DFT results

## orthorhombic Li2S3Sn [#44]
EV93 results
computed lowest direct bandgap: 2.161 eV
experimental value: Li2S3Sn (C2/c): band gap 2.38 eV

## trigonal Cs2H6Sn [#164]
HSE results
computed lowest direct bandgap: 2.602 eV
hole eff. mass (directional harmonic avg.): 1.115 m_e
shear modulus (VRH average): 8.37 GPa
polycrystalline Young's modulus (Hill): 20.61 GPa
elastic stiffness constant C11: 33.56 GPa
elastic stiffness constant C12: 9.60 GPa

## SiO2 [Ibam], -1.2% uniaxial strain along [100]
vdW-DF-cx results
computed lowest direct bandgap: 6.082 eV
experimental value: unstrained SiO2 (P42/mnm): optical gap 8.75 eV (single crystal, 290 K, optical absorption threshold)

## monoclinic S4SnTe [#10]
rev-vdW-DF2 results
computed lowest direct bandgap: 1.138 eV

## rhombohedral AlInSe3 [#155]
TPSS results
computed lowest direct bandgap: 0.556 eV

## tetragonal ordered PbS0.5Se0.5 [#122]
B3LYP+SOC results
computed lowest direct bandgap: 1.479 eV
experimental value: PbS0.5Se0.5 (alloy, Fm-3m): band gap 0.33 eV (300 K)

## Rb2LiRhBr6 [P-3m1], +3% uniaxial strain along [11-20], other dimensions held
DD-r²SCANH results
computed lowest direct bandgap: 4.411 eV

## hexagonal B2Ba3Hf3O12 [#189]
DSH results
computed lowest direct bandgap: 6.965 eV